At the DFT (PBE) level, Zn2GeSiN4 in P21 ((100)-plane biaxial strain: +4.5%) shows a volume of 12 Å³ per atom.
According to PBEsol+D3, InSbSe3 in R3m ((0001)-plane biaxial strain: -0.75%) has a volume of 25 Å³ per atom.
Experimentally, TiO2 (P42/mnm) at ambient pressure has a volume of 10.38 Å³/atom (diffraction). According to DFT (PBE), rutile titanium dioxide (pressure: 3 GPa) has a volume of 11 Å³ per atom.
At the PET-OMat-S (machine-learned potential) level, MnFePd3Ni3 in Pmm2 (+2.4% uniaxial strain along [001]) shows a volume of 13 Å³ per atom.
According to DFT (PBEsol), SiGe3O8 in C2 has a volume of 15 Å³ per atom.
Experiment gives CsPbBr3 (Pnma) a volume of 39.66 Å³/atom (293 K, diffraction). According to DFT (LDA), cesium lead bromide (CsPbBr3) in Amm2 has a volume of 37 Å³ per atom.
Measurements on PbS (Fm-3m) find a volume of 25.98 Å³/atom (200 K, diffraction). At the DFT (r2SCAN) level, rocksalt lead sulfide shows a volume of 27 Å³ per atom.
According to PET-OMAD-S (machine-learned potential), YZnPO in R-3m ((10-10)-plane biaxial strain: -1.6%) has a volume of 16 Å³ per atom.
Experimentally, unstrained Ba2LaNbO6 (C2/m) has a volume of 16.10 Å³/atom (diffraction). According to PET-OMAD-S+D3(BJ) (machine-learned potential), Ba2LaNbO6 in C2/m ((001)-plane biaxial strain: -2%) has a volume of 15 Å³ per atom.
At the PET-OMat-S (machine-learned potential) level, TaV3N4 in R-3m shows a volume of 9 Å³ per atom.
At the MACE-MPA-0 (machine-learned potential) level, TiNbI6 in Fm-3m (at 1 GPa) shows a volume of 42 Å³ per atom.
Experiment gives unstrained HfSiO4 (I41/amd) a volume of 10.73 Å³/atom (diffraction). According to PET-MAD-S 1.6 (machine-learned potential), hafnium silicate (HfSiO4) in F-43m ((001)-plane biaxial strain: -1.5%) has a volume of 23 Å³ per atom.
When ZrGeO4 (I41/a) is measured, the volume is 10.41 Å³/atom (diffraction). At the DFT (PBE) level, zirconium germanate (ZrGeO4) in P4/mmm shows a volume of 10 Å³ per atom.
At the r²SCAN+D3(BJ) level, Zn3InScO6 in R3m shows a volume of 12 Å³ per atom.
According to PET-OMat-S (machine-learned potential), YAl3B2N6 in P3m1 has a volume of 10 Å³ per atom.
In experiments on Ta2O5 (Pmmm), the volume is 12.73 Å³/atom (diffraction). At the DFT (PBEsol) level, tantalum pentoxide (Ta2O5) in I4/mmm shows a volume of 19 Å³ per atom.
At the MACE-MPA-0 (machine-learned potential) level, CaZn6O7 in Imm2 shows a volume of 13 Å³ per atom.
At the DFT (PBEsol) level, Pb2HfTiO6 in P4mm (uniaxial [001] strain of +1%) shows a volume of 13 Å³ per atom.
According to DFT (PBE), In2AlSb3 in P-3m1 has a volume of 27 Å³ per atom.
At the CHGNet 0.3.0 (machine-learned potential) level, NbMoC2 in Pmm2 shows a volume of 11 Å³ per atom.
According to DFT (PBE), Sr2Zr2As3Cl3 in Amm2 has a volume of 27 Å³ per atom.
At the MACE-MPA-0 (machine-learned potential) level, Mg3B2Se6 in Pnnm shows a volume of 22 Å³ per atom.
At the revPBE level, ScTaNb2Mn2 in Imm2 (pressure: 5 GPa) shows a volume of 16 Å³ per atom.
At the MACE-MPA-0 (machine-learned potential) level, La2ScGaO6 in Fm-3m (pressure: 15 GPa) shows a volume of 12 Å³ per atom.
At the SevenNet-0 (machine-learned potential) level, MgLi2 in Fd-3m shows a volume of 20 Å³ per atom.
According to GFN1-xTB (tight binding), Ti2CN in Pmm2 ((100)-plane biaxial strain: -1.2%) has a volume of 10 Å³ per atom.
According to DFT (PBE), In10GaGe in C2 has a volume of 26 Å³ per atom.
According to DFT (PBEsol), PtNi2 in P-3m1 has a volume of 12 Å³ per atom.
According to MACE-MPA-0 (machine-learned potential), HfTa2NbO8 in Imm2 (-2% uniaxial strain along [010]) has a volume of 12 Å³ per atom.
When MoSi2 (I4/mmm) is measured, the volume is 13.42 Å³/atom (diffraction). According to PET-OMat-S+D3(BJ) (machine-learned potential), β-MoSi2 in P6422 has a volume of 13 Å³ per atom.
According to DFT (PBE), TaW4GeSi9 in I4mm ((001)-plane biaxial strain: +0.5%) has a volume of 14 Å³ per atom.
At the rev-vdW-DF2 level, In3Cu5O4 in Cm shows a volume of 16 Å³ per atom.